Compound & Space group & Method & Formation energy per atom [eV/atom] & observed \\
\hline
monoclinic Ga14RuSiN16 & No. 8 & r2SCAN & -0.53 & - \\
Ga2GeTe & P-4m2 & r²SCAN+rVV10 & -0.21 & - \\
orthorhombic Pd9Au2Hg2InSb2 & No. 38 & r2SCAN & -0.34 & - \\
tetragonal Ti5Al4Si & No. 83 & r2SCAN & -0.48 & - \\
tetragonal Rh2FeGa & No. 123 & r2SCAN & -0.53 & - \\
orthorhombic In2Ge2S5 & No. 33 & r2SCAN & -0.48 & - \\
Sr5AgAs3 & P63/mcm & HSE06 & -1.00 & - \\
Cu8SiS6 & Pmn21 & HSE06 & -0.41 & - \\
rhombohedral Ta4Mo2Re2O23 & No. 155 & r²SCAN+rVV10 & -2.40 & - \\
cubic Ru2GaGe & No. 225 & r2SCAN & -0.30 & - \\
Mg2Ni2Ta2O9 & P-3c1 & r²SCAN+U & -2.67 & - \\
monoclinic TiSi2O6 & No. 15 & r2SCAN & -3.10 & - \\
hexagonal Sc3GeS2 & No. 182 & r2SCAN & -1.72 & - \\
tetragonal Fe2MnGa & No. 129 & r2SCAN & 0.04 & - \\
orthorhombic YNiGe & No. 44 & r2SCAN & -0.80 & - \\
M'-type DyTaO4 & - & r2SCAN & -3.59 & - \\
monoclinic La11Cr4ThN20 & No. 5 & r2SCAN & -1.42 & - \\
tetragonal Cu2BeTiTe4 & No. 111 & HSEsol & -0.51 & - \\
HfTi3PtB7 & P-3m1 & r2SCAN & -1.04 & - \\
LiBi3O8 & P2 & r2SCAN & -1.03 & - \\
rhombohedral CaHfO3 & No. 161 & r2SCAN & -3.64 & CaHfO3 (Pnma): formation enthalpy -433 kcal/mol, or -3.755 eV/atom (298 K) \\
tetragonal Bi2CuO4 & No. 135 & r2SCAN & -1.05 & - \\
ABW-type CsFeSiO4 & - & r²SCAN+U & -2.45 & - \\
monoclinic CaScAl3O7 & No. 9 & HSE06 & -3.25 & - \\
monoclinic Ge26Te3Se & No. 6 & r²SCAN+rVV10 & 0.01 & - \\
orthorhombic Ti5Si2Sb2 & No. 64 & r2SCAN & -0.73 & - \\
cubic LiFe3Rh4 & No. 229 & r2SCAN & -0.25 & - \\
orthorhombic PtSnTe & No. 61 & BEEF-vdW & -0.47 & - \\
BaSr2Al2N4 & Pnna & r2SCAN & -1.17 & - \\
orthorhombic BaSc4Ru2Ge & No. 63 & r²SCAN+rVV10 & -0.63 & - \\
orthorhombic CaMnO3 & - & r2SCAN & -2.62 & formation enthalpy -1238 kJ/mol, or -2.566 eV/atom (powder) \\
GeO2 & Fddd & HSE06 & -1.64 & GeO2 (hexagonal, P3121): formation enthalpy -132.58 kcal/mol (298 K, fluorine bomb calorimetry) \\